First-principles data

Li3Ni4F18 (R3) by r²SCAN+U (remark: the magnetic order is undecided) -> magnetization M 0.1 μ_B/atom
Sc3Ni2As2 (R-3m) by r²SCAN -> heat of formation -1.0 eV atom⁻¹
Sr2LuTaO6 (I4/m) by HSE -> calculated E_gap 5.5 eV
CaIr2As2 (I4/mmm), without spin polarization by r²SCAN -> heat of formation -0.6 eV atom⁻¹
KTa(PO4)2 (R-3) by r²SCAN -> ρ_calc 3.84 g/cm^3, formation energy with respect to competing phases 8 meV atom⁻¹, cohesive energy (E_coh) 5.85 eV atom⁻¹
CaCoF4 (I4_1/a), double counting: following, kelvin: 1200 by PBEsol+DMFT at 1200 K -> magnetic-ion share of the DMFT DOS at the gap edge where that share is smaller (0 if gapless or if a wide band sets the gap) 95 %
V6OsZn (Pm-3) by r²SCAN -> ρ_calc 8.74 g/cm^3, cohesive energy (E_coh) 4.91 eV atom⁻¹, D(EF) 0.75 per eV per atom
Pd3P2S8 (P-3m1) by r²SCAN+rVV10 -> ρ_calc 3.57 g/cm^3, formation energy with respect to competing phases -43 meV atom⁻¹, cohesive energy (E_coh) 3.84 eV atom⁻¹
Cu3PSeS3 (Pmn2_1) by r²SCAN+rVV10 -> heat of formation -0.3 eV atom⁻¹
Ni2Au7Ga3 (P4/mmm) by r²SCAN -> ρ_calc 15.26 g/cm^3, formation energy with respect to competing phases 57 meV atom⁻¹, cohesive energy (E_coh) 3.60 eV atom⁻¹, D(EF) 0.31 per eV per atom
AgNO2 (Imm2) by optB86b-vdW -> ρ_calc 4.74 g/cm^3, formation energy with respect to competing phases 88 meV atom⁻¹ [expt.: density 4.453 g/cm³ (orthorhombic, 299 K)]
P2S8 (P1) by r²SCAN+D4 -> calculated E_gap 1.8 eV
CsBiCoO4 (P6_3) by r²SCAN+U -> calculated E_gap 0.3 eV
Mn(CN)2 (P4_2nm) by r²SCAN -> heat of formation 0.1 eV atom⁻¹ [expt.: Mn(CN)2 (Pn-3m): formation enthalpy 0.126 eV/atom (single crystal, 298 K)]
SrLaAlO4 (Cmcm) by HSE -> calculated E_gap 4.6 eV
Ag2TcI6 (P-31m) by r²SCAN+rVV10 -> magnetization M 0.0 μ_B/atom
ZrIrH7 (C2/m) by r²SCAN -> volume 10 Å³ per atom
Li2BeH4 (Fd-3m) by GGA-PBE -> magnetization M 0.0 μ_B/atom
Tl2SiF6 (Fm-3m) by HSE -> calculated E_gap 6.1 eV
CPNCl2 (Pnma) by r²SCAN+D4 -> volume 22 Å³ per atom
ZrTiF6 (Fm-3m) by r²SCAN -> volume 17 Å³ per atom [expt.: volume 17.29 Å³/atom (diffraction)]
LiSc2Ge2 (P4/mbm) by r²SCAN -> bulk modulus 78 GPa
EuRh4SbAs2 (P4/mmm) by r²SCAN -> shear modulus 45 GPa, tensile modulus 118 GPa
PbZrO3 (R3c) by r²SCAN+rVV10 -> volume 14 Å³ per atom [expt.: PbZrO3 (Pbam): volume 14.27 Å³/atom (100 K, diffraction)]